At the DFT (PBEsol) level, cubic Ir7Ag [#225] shows a volume per atom of 14.3 Å^3/atom.

At the PET-OMat-S (machine-learned potential) level, MnRh2WO8 [Cmmm] (-1.2% biaxial strain in the (100) plane) shows a volume per atom of 11.0 Å^3/atom.

According to DFT (PBEsol), orthorhombic YScInN3 [#44] (+1.5% [001] uniaxial strain) has a volume per atom of 12.8 Å^3/atom.

At the BEEF-vdW level, trigonal Bi2CN2O2 [#164] (+2.4% (10-10) biaxial strain) shows a volume per atom of 16.6 Å^3/atom.

At the hybrid DFT (HSE06) level, trigonal Zr3Pt2NiGe3 [#156] shows a volume per atom of 18.5 Å^3/atom.

At the SevenNet-0 (machine-learned potential) level, orthorhombic ordered Hf0.5Ti0.5O2 [#19] shows a volume per atom of 12.2 Å^3/atom.

At the hybrid DFT (HSE06) level, wurtzite magnesium telluride [#186] (-4.5% [11-20] uniaxial strain) shows a volume per atom of 33.1 Å^3/atom. In experiments on unstrained MgTe (P63mc), the volume is 32.42 Å³/atom (diffraction).

At the MACE-MPA-0+D3(BJ) (machine-learned potential) level, AsOF [Cc] (at 2 GPa) (remark: doubtful: it relaxed to a cell whose proportions differ from the given one's by over 8%) shows a volume per atom of 15.9 Å^3/atom.

According to rSCAN, MgZrCd [P4/nmm] has a volume per atom of 21.6 Å^3/atom.

According to DFT (r2SCAN), rhombohedral Cr2Co2C [#166] has a volume per atom of 10.5 Å^3/atom.

At the PET-MAD-S 1.6 (machine-learned potential) level, tetragonal AuAlSnSe4 [#82] shows a volume per atom of 26.8 Å^3/atom.

At the PET-OMat-S (machine-learned potential) level, FeRh2Se4 [P-1] shows a volume per atom of 18.8 Å^3/atom.

According to rev-vdW-DF2, trigonal ScGe2SbTe5 [#156] (under 2 GPa pressure) has a volume per atom of 28.0 Å^3/atom.

According to HSEsol, tetragonal Sc2OsAu [#123] has a volume per atom of 17.4 Å^3/atom.

At the DFT (PBEsol) level, monoclinic Sr4As2ClBr [#10] (P2/m-ordered, unlike-pair fraction 46%) shows a volume per atom of 31.2 Å^3/atom.

According to DFT (PBEsol), tetragonal Mg2PdAl [#123] (-2.4% [100] uniaxial strain) has a volume per atom of 16.7 Å^3/atom.

According to DFT (PBEsol), tetragonal SrLi2InGe [#107] has a volume per atom of 23.3 Å^3/atom.

At the DFT (PBEsol) level, rhombohedral UCo3 [#166] (+3% (0001) biaxial strain) shows a volume per atom of 13.1 Å^3/atom.

According to rVV10, C5H4O3 [P21/c] (at 2 GPa) has a volume per atom of 8.7 Å^3/atom. As measured, C5H4O3 (P21/c) at ambient pressure has a volume of 10.32 Å³/atom (293 K, diffraction).

At the AM05 level, ScNi2 [Fd-3m] (at 5 GPa) shows a volume per atom of 12.7 Å^3/atom. In the lab, ScNi2 (Fd-3m) at ambient pressure shows a volume of 13.72 Å³/atom (diffraction).

According to MACE-MPA-0 (machine-learned potential), In2BP2As [Cm] has a volume per atom of 21.9 Å^3/atom.

At the DFT (LDA) level, rhombohedral CrGaB2O6 [#148] (ferromagnetic alignment) shows a volume per atom of 8.3 Å^3/atom.

At the HSEsol level, orthorhombic TiTaCo5Pt [#25] shows a volume per atom of 11.6 Å^3/atom.

According to DFT (PBEsol), alpha-iron (ferromagnetic alignment) has a volume per atom of 10.8 Å^3/atom. In the lab, Fe (Im-3m) shows a volume of 11.77 Å³/atom (300 K, diffraction).